DFT results

When O5 Ta1 V1(010) [P21/m, #11] (7.4 Å film) is calculated with GGA-PBEsol, the calculated smallest direct gap is 1.743 eV.
When Co1 Mn1 P1 [Pnma, #62] is calculated with SevenNet-l3i5 (machine-learned potential), the atomic volume is 11.3 A^3/atom. Measurements on Co1 Mn1 P1 (Pnma) find a volume of 11.68 Å³/atom (diffraction).
When a (110) film of KHg2 (about 11 Å thick) is calculated with GGA-PBEsol (remark: doubtful), the density of states within about 0.2 eV of the Fermi energy is 0.454 states/eV per atom.
We ran GGA-PBE on Ca1 Si2 Zr1(010) [Amm2, #38] (10.2 Å film) and found that its total density of states (TDOS) at EF is 0.696 states/eV per atom.
When ordered Sc0.125Ga0.125Al0.75N [P1, #1] is calculated with PW91 (remark: doubtful: it includes the strain energy of another functional's geometry), the enthalpy of mixing ΔH_mix from the Cm end members GaAl3N4 and ScAl3N4 is 5.218 meV/atom.
When a substitutional B impurity at the Si site in N2 Si1 Zn1 [R3m, #160] (1 in 7) is calculated with rev-vdW-DF2 (remark: doubtful: it includes the strain energy of another functional's geometry), the substitution energy is 1.33 eV.
When Lu1 Na1 S2(11-20) [R-3m, #166] (5.7 Å film) is calculated with LDA, the average nearest-neighbour interatomic distance is 2.599 Å, the geometric slab thickness excluding atomic radii is 3.883 Å and the minimum nearest-neighbour distance is 2.509 Å.
We ran GGA-PBEsol on RbK2B2Ta3O12 [Amm2] and found that its D_calc is 5.773 g/cm3, its average nearest-neighbour interatomic distance is 1.846 Å, its lattice parameter along the a axis is 3.917 Å, its b-axis length is 15.27 Å, its unit-cell edge length c is 8.848 Å and its avg. distance from K to its 17 NNs is 3.083 Å.
When Cd10 Hg2 S1 Se1 Te10 [P1, #1] is calculated with SevenNet-0 (machine-learned potential), the K0 is 36 GPa.
When As1 In3 N1 P1 [P3m1, #156] is calculated with GGA-PBE, the atomic volume is 23.7 A^3/atom.
We ran GGA-PBEsol on ordered Sn0.125Si0.875(010) [Cmm2, #35] (14.3 Å film, hydrogen-capped) and found that its CBM depth below vacuum is 4.01 eV.
We ran PBE+D3 on Al1 Ga2 P3 [I-4m2, #119] (remark: doubtful: it includes the strain energy of another functional's geometry) and found that its heat of formation is -0.50 eV per atom.
When Na4AgCl5 [Immm] is calculated with GGA-PBE, the lattice parameter along the a axis is 4.021 Å, the b-axis length is 5.660 Å and the unit-cell edge length c is 19.97 Å.
When alpha-Ti3O5(001) (14.6 Å film) is calculated with LDA, the work function Φ is 3.49 eV.
When a substitutional Ga impurity at the Zn site in As2 Si1 Zn1 [R3m, #160] (1 in 7) is calculated with revPBE (remark: doubtful: it includes the strain energy of another functional's geometry), the substitution energy is -0.24 eV.
We ran PBE+D3(BJ) on a 2D sheet of Hf2 S6 Ti1 [C2/m, #12] (1 layer) and found that its electron effective mass is 0.53 mₑ.